Within LDA (VWN), rutile molybdenum(IV) oxide is found to have a density of electronic states g(E) within roughly 0.2 eV on either side of the Fermi level of 1.131 states/eV per atom and a largest single-site spin moment (m_max) of 0.000 μ_B.
Within DFT-PBE, Ge5SnN8 [Pm, no. 6] (-1% equibiaxial strain in (100)) is found to have a maximum first-shell bond length around tin of 2.043 Å and an out-of-plane strain normal to (100) of 0.784 %.
LiRhPtBi [F-43m, no. 216] was studied in MACE-MPA-0 (machine-learned potential), where its volume equals 17.0 Å³ per atom.
A nanosheet of MoSe2 (molybdenum(IV) selenide) (biaxially strained in plane by +1%) was studied in DFT-PBEsol, where its E_vac − E_CBM equals 3.94 eV.
stishovite (SiO2) [P42/mnm] was studied in GW (G₀W₀@PBE), where its calculated direct band gap equals 7.778 eV. Experiment gives it an optical gap of 8.75 eV (single crystal, 290 K, optical absorption threshold).
Within TPSS, CaPbHf2O6 [P4/mmm, no. 123] is found to have a calculated direct band gap of 3.117 eV.
Within DFT-r2SCAN, a nanosheet of Zr4S5Se3 (biaxially strained in plane by +1.6%) (remark: doubtful) is found to have an electron effective mass m* of 0.50 m0.
HfZrTaO6 [P3m1] was studied in DFT-PBE (remark: doubtful), where its density of electronic states g(E) within roughly 0.4 eV on either side of the Fermi level equals 0.469 states/eV per atom.
Li3RuC4 [Immm] was studied in MACE-MPA-0 (machine-learned potential) (remark: doubtful: it relaxed to a cell whose proportions differ from the given one's by over 8%), where its shear modulus (VRH average) equals 28.96 GPa and its modulus of elasticity (Hill average) equals 75.89 GPa.
Ge3SiO8 [C2/m, no. 12] was studied in DFT-PBEsol, where its hole effective mass m_h* harmonically averaged over directions equals 1.280 m0.
Within DFT-r2SCAN, GeSi4C4Sn [Imm2] (+2% biaxial strain in the (001) plane) is found to have a calculated band gap E_g of 0.00 eV.
PdHgPb4 [I422] (-1% uniaxial strain along [001]) was studied in optB88-vdW, where its volume equals 27.1 Å³ per atom.
TaVC2 [P-6m2, no. 187] (+2% [0001] uniaxial strain) was studied in MS2, where its density of electronic states g(E) within roughly 0.2 eV on either side of the Fermi level equals 0.493 states/eV per atom.
GeSi2 [P3m1] was studied in PBE0, where its calculated direct band gap equals 2.473 eV.
InAl2As3 [P3m1, no. 156] was studied in PET-OMAD-S (machine-learned potential), where its volume equals 24.6 Å³ per atom.
Within DFT-PBEsol, spinel ZnNi2O4 (-1% equibiaxial strain in (111)) is found to have a unit-cell parameter a of 8.132 Å, a crystallographic density D_x of 6.097 g cm⁻³, an average nearest-neighbor distance of 1.925 Å, a shortest Zn nearest-neighbour distance of 1.946 Å, a maximum first-shell bond length around zinc of 1.957 Å and an out-of-plane strain normal to (111) of 1.004 %.
MgZn3O4 [P3m1, no. 156] was studied in DFT (LDA), where its hole effective mass m_h* harmonically averaged over directions equals 0.657 m0.
Within PBE+D3(BJ), PtSnSe4 [P-3m1] is found to have a volume of 22.5 Å³ per atom.
Within DFT (LDA), Ge2ZnO3 [P4mm, no. 99] (using the Sn2ZnO3 cell parameters) is found to have a hole effective mass m_h* harmonically averaged over directions of 0.824 m0.
InGa2P3 [P3m1] was studied in PBEsol+D3(BJ), where its hole effective mass m_h* harmonically averaged over directions equals 0.205 m0.
InP (indium monophosphide) (+2% uniaxial deformation along [111], cell otherwise fixed) was studied in PET-MAD-S 1.6+D3(BJ) (machine-learned potential), where its total energy per atom referenced to zero strain equals 3.823 meV atom⁻¹ and its uniaxial stress σ (positive in tension) equals 2.368 GPa.
Al2O3 (aluminum(III) oxide) [R3m, no. 160] (+1.5% equibiaxial strain in (0001)) was studied in rigid-ion Morse (force field) (remark: without LO-TO splitting), where its maximum zone-center phonon frequency (no LO-TO splitting) equals 872 cm-1. When unstrained Al2O3 (corundum, R-3c) is measured, the highest zone-centre phonon is 751 cm⁻¹ (ceramic, Raman backscattering).
Within DFT-PBEsol, W3Mo2Si10 [C2/m, no. 12] (+1% uniaxial deformation along [001], cell otherwise fixed) is found to have an average nearest-neighbor distance of 2.594 Å, a shortest Si nearest-neighbour distance of 2.583 Å and a maximum first-shell bond length around silicon of 2.643 Å.
Within DFT-PBE, LuFe2Si3 [I4/mmm] is found to have a magnetization M of 0.16 μB per atom.